DFT results

[GGA-PBEsol] Ta5TiCN5 (P3m1) (remark: without LO-TO splitting): top optical phonon = 695 cm-1
[AM05] CsLi2Sb (R-3m): hole mass (harmonic mean over directions) = 0.312 m_e
[EAM (force field)] PtPd5 (P-6m2): volume = 14.8 Å³/atom
[MACE-MPA-0 (machine-learned potential)] cubic Laves phase LaRh2: volume = 19.2 Å³/atom; vs measured: volume = 18.63 Å³/atom (diffraction)
[r2SCAN+SOC] Cs2AcLaSe2S2 (P2/m): volume = 36.0 Å³/atom
[PET-MAD-S 1.6 (machine-learned potential)] Ag5Cu (Pmmm): bulk modulus = 93 GPa
[rVV10] ZnSbSe2S (P-1): energy of formation = -0.18 eV/atom
[TASK] h-ScN (P63/mmc): calculated band gap = 1.28 eV; vs measured: ScN (Fm-3m): band gap = 0.9 eV
[LDA] Ti2MoRu (Fm-3m): energy of formation = -0.41 eV/atom
[r²SCAN] Rb4HFBr2 (P2/m): lattice constant a = 7.742 Å, lattice constant b = 4.477 Å, lattice constant c = 7.878 Å, density = 3.357 g/cm³, mean distance to the nearest neighbour = 3.076 Å, β of the conventional cell = 109.1 °
[r²SCAN] PtAl4 (R-3m): lowest optical phonon at the zone centre (negative if imaginary) = 89.50 cm⁻¹
[PET-OMAD-S (machine-learned potential)] Mg2Sc6N (Fm-3m): longitudinal speed of sound in a polycrystal = 5.930 km/s, transverse speed of sound in a polycrystal = 3.361 km/s, elastic Debye temperature = 406.2 K
[B3LYP] β-PbO2 (P42/mnm), -0.75% axial strain in the [100] direction: energy relative to the unstrained cell = -0.120 meV/atom, uniaxial stress, positive in tension = -0.376 GPa
[SevenNet-0 (machine-learned potential)] CsAuCdTe2 (Cmme): lowest optical phonon at the zone centre (negative if imaginary) = 12.34 cm⁻¹
[evGW0@r2SCAN] Rb2SeBr4 (I4/mmm), -1% biaxial strain in the (110) plane: calculated smallest direct gap = 4.516 eV
[r²SCAN] WAlS4 (Cmmm), +1.8% shear strain between [100] and [001]: lowest optical phonon at the zone centre (negative if imaginary) = -157.9 cm⁻¹
[PET-MAD-S 1.6 (machine-learned potential)] MgLaAgAu (R3m): bulk modulus = 68 GPa
[r2SCAN+SOC] HfNb2Mn3 (P4/mmm): net moment = 0.06 μB/atom
[GGA-PBEsol] Ba4PI4Br (C2/m): static permittivity = 9.4
[MN15-L] Pt3Au2Cu (P-3m1), -1% axial strain in the [1-100] direction: density of states within about 0.2 eV of the Fermi level = 0.451 states/eV per atom
[mBJ] PbSnSe2 (R3m): calculated smallest direct gap = 1.335 eV
[HSE] CaCu2GaSi (I4mm): energy of formation = -0.33 eV/atom
[LDA] Pt2Cu3Al3 (P-62m) (remark: doubtful: it includes the strain energy of another functional's geometry): energy of formation = -0.49 eV/atom
[r²SCAN] TiZn3 (P63/mmc): resistivity from phonons at 300 K (in the basal plane) = 29.16 μΩ cm, resistivity from phonons at 300 K (along c) = 29.58 μΩ cm, electron-phonon coupling constant λ = 0.428, electrons' mean free path at 300 K = 6.709 nm
[v2-sregTM] Mg2Y6Ga3Si (I4mm): calculated band gap = 0.00 eV
[r²SCAN] YIn2AlN4 (Pm), lattice parameters set to YGa2AlN4 values: mean distance to the nearest neighbour = 1.945 Å, mean distance from the In site to its 4 nearest neighbours = 2.058 Å
[r²SCAN] Ag2SiSe3 (P21/c): hole mass (harmonic mean over directions) = 1.060 m_e, shear modulus (Hill average) = 13.83 GPa, Young's modulus (Hill average) = 36.78 GPa, Poisson's ratio (Hill average) = 0.329, longitudinal speed of sound in a polycrystal = 3.157 km/s
[GGA-PBEsol] Sc4GeSe2S (P2/m): bulk modulus = 90 GPa
[r2SCAN+rVV10] RbKNb2O6 (I4mm): volume = 13.2 Å³/atom
[r2SCAN+rVV10] Ge2As2Te5 (P-3m1), -0.8% biaxial strain in the (10-10) plane: calculated smallest direct gap = 0.352 eV
[SevenNet-0 (machine-learned potential)] NaCsTe (F-43m): elastic constant C11 = 22.28 GPa, elastic constant C12 = 9.87 GPa, elastic constant C44 = -6.47 GPa
[LDA] Hf2ZrN2 (R3m): density of states within about 0.2 eV of the Fermi level = 0.710 states/eV per atom